Simulation summary

We ran Boltzmann equation in r2SCAN+rVV10 on Be5SeTe4 [#82] (temperature: 300) and found that its r²SCAN+rVV10 κl,avg at T = 300 K is 40.5 W m⁻¹ K⁻¹, its κ_lat along the lowest-conductivity axis (T = 300 K, BTE, r²SCAN) is 40.34 W m⁻¹ K⁻¹, its highest-to-lowest directional ratio of lattice thermal conductivity κl at 300 K obtained by solving the BTE with r2SCAN force constants is 1.01, its mean relative spectral width of the phonon modes at 300 K from Boltzmann transport theory at the r²SCAN level is 0.24 % and its ratio of coherence conductivity κc to total lattice thermal conductivity κL at 300 K (BTE with the r2SCAN functional) is 0.24 %.
We ran r2SCAN+rVV10 on AgBiTe2 [#166] and found that its cell volume per atom is 29.0 Å³ per atom. In experiments on AgBiTe2 (P-3m1), the volume is 29.89 Å³/atom (diffraction).
When AsAu2SbTe2 [#9] (temperature: 600, bands: hse06, carriers: holes, doping: 19) is calculated with r2SCAN's bands fitted to HSE06's (with spin-orbit coupling), the E_CBM − E_VBM of the bands used (HSE06+SOC) is 0.43 eV.
When Li2FeAuO4 [P2/m] is calculated with r2SCAN+U, the total magnetic moment per atom is 0.00 μB/atom.